DFT results

HfWC [P3m1, no. 156] was studied in vdW-DF2, where its lowest Γ-point phonon frequency excluding acoustic modes (imaginary reported as negative) equals 100.6 cm^-1. Within GGA-PBEsol, Li2SnN2 [P-3m1, no. 164] is found to have a unit-cell edge length a of 3.257 angstrom, a lattice parameter c of 5.441 angstrom, a ρ of 5.335 g/cm3, an average distance from each atom to its closest neighbor of 2.093 angstrom, a shortest N–neighbor distance in the first coordination shell of 2.054 angstrom and a largest N–ligand distance in the first coordination shell of 2.249 angstrom. A 2D sheet of B2PN (in-plane ε_xx = ε_yy = +1.5%) was studied in GGA-PBEsol, where its CBM depth below vacuum equals 3.32 eV. Within GGA-PBE, YGaAlN3 [P21, no. 4] ([010] axis strained uniaxially by +0.8%) is found to have a unit-cell edge length a of 5.841 angstrom, a b-axis lattice constant of 5.266 angstrom, a lattice parameter c of 5.896 angstrom, a ρ of 4.799 g/cm3, an average distance from each atom to its closest neighbor of 1.973 angstrom and a shortest N–neighbor distance in the first coordination shell of 1.892 angstrom. Within PET-OMat-S (machine-learned potential), Ru3NiGeSi3 [Pm] is found to have a modulus of rigidity (Hill average) of 92.87 GPa and an E_Hill of 240.0 GPa. Within GGA-PBE, Li8SiGeO8 [Amm2, no. 38] ([010] axis strained uniaxially by -0.8%) (remark: doubtful) is found to have a hole effective mass (harmonic mean over directions) of 2.977 mₑ. Within GGA-PBEsol, In4AlP2Sb3 [R3m, no. 160] ((0001) in-plane biaxial strain of +1.5%) is found to have an E_strained − E_unstrained of 4.056 meV atom⁻¹ and an avg. in-plane stress (+ = tension) of 1.444 GPa. Within MACE-MPA-0 (machine-learned potential), Ta3Nb2VN6 [P3, no. 143] is found to have an elastic stiffness c44 of 74.08 GPa, a Poisson's ratio (Hill) of 0.357, a polycrystalline longitudinal elastic wave velocity v_l of 5.827 km/s, a polycrystalline transverse sound velocity of 2.749 km/s and a Debye temperature Θ_D from the average sound velocity of 414.1 K. BaZrO3 [I4/mcm, no. 140] was studied in GGA-PBEsol, where its V/N equals 14.6 Å³ per atom. When BaZrO3 (Pm-3m) is measured, the volume is 14.73 Å³/atom (diffraction). Mn2CoCuSb2 [P-4m2, no. 115] (+3% equibiaxial strain in (100), other strain components zero) was studied in GGA-PBEsol, where its average distance from each atom to its closest neighbor equals 2.552 angstrom, its shortest Co–neighbor distance in the first coordination shell equals 2.518 angstrom and its largest Co–ligand distance in the first coordination shell equals 2.560 angstrom. Within LDA, WMoTe4 [Pmmn] (remark: doubtful: the k-points may have missed a band edge, or a crossing of bands) is found to have a m_e* of 0.56 mₑ. Pb2HfNbO6 [P4/mmm, no. 123] was studied in GGA-PBEsol, where its density of states N(E) averaged over approximately E_F ± 0.2 eV equals 0.434 states/eV per atom.